Calculated properties

DFT-HSE06 predicts that PtNiCuAl3 in Amm2, #38 has a density of states within about 0.2 eV of the Fermi energy of 0.218 states/eV per atom.
DFT-PBEsol predicts that HfZrRh2P2 in R3m, #160 has a second-order elastic constant C13 of 126.7 GPa, a second-order elastic constant C33 of 278.8 GPa, a second-order elastic constant C44 of 54.91 GPa, a ν_H of 0.345, a longitudinal sound speed in the polycrystalline material of 5.477 km s⁻¹ and an aggregate shear-wave velocity V_S of 2.664 km s⁻¹.
AM05+U predicts that FeAlF5 in Immm, #71 has a magnetic moment per atom of 0.6 Bohr magnetons per atom.
DFT-r2SCAN predicts that Mg3Te2S in Cc (+0.75% biaxial strain in the (001) plane) has an ε_s of 7.
DFT-PBEsol predicts that Heusler TiRu2Sn in Fm-3m, #225 (remark: without LO-TO splitting) has an ω_max(Γ) of 228 cm-1.
TPSS gives LaRhP in P-6m2, #187 a ΔH_f of -1.2 eV per atom.
HSE06+D3 predicts that PdSe2Br2Cl4 in P-1 has a theoretical minimum direct band gap of 3.004 eV.
DFT-HSE06 predicts that KZn2BO3Cl2 in R32 (remark: without LO-TO splitting) has an ω_max(Γ) of 1285 cm-1.
DFT (LDA) gives Li2InGaSe4 in I-42m, #121 a ΔH_f of -0.9 eV per atom.
M05-2X predicts that CdP2 (cadmium diphosphide) in Pna2_1, #33 has a theoretical minimum direct band gap of 4.336 eV. Measurements on CdP2 (P43212) find a band gap of 2.02 eV (single crystal, 293 K).
DFT (LDA) gives Cs2Na3LiBiAs in Pm, #6 a shear modulus (VRH average) of 7.35 GPa, a Hill Young's modulus E_H of 19.04 GPa, a ν_H of 0.295, a longitudinal sound speed in the polycrystalline material of 2.520 km s⁻¹, an aggregate shear-wave velocity V_S of 1.358 km s⁻¹ and a Debye temperature from elastic constants of 141.3 K.
DFT-PBEsol gives Y2O2Te in I4/mmm (-0.8% biaxial strain in the (110) plane) an a-axis length of 3.882 angstrom, a unit-cell edge length c of 12.20 angstrom, a crystallographic density D_x of 6.093 g/cm3, a mean nearest-neighbour distance of 2.449 angstrom, a shortest O–X distance (X in the first shell) of 2.219 angstrom and a distance from O to its farthest first-shell neighbor of 2.219 angstrom.
PET-OMat-S (machine-learned potential) predicts that Ca2SnO4 (dicalcium stannate) in Imma, #74 has a volume per atom of 15 A^3/atom. In experiments on Ca2SnO4 (Pbam), the volume is 13.02 Å³/atom (diffraction).
evGW0@PBEsol gives Be3CdZn2Se6 in P3m1 a theoretical minimum direct band gap of 2.491 eV.
DFT-r2SCAN predicts that RuCuO3 in Pmmm, #47 has a volume per atom of 11 A^3/atom.
rVV10 predicts that AsSe3S2F in P1, #1 has a volume per atom of 25 A^3/atom.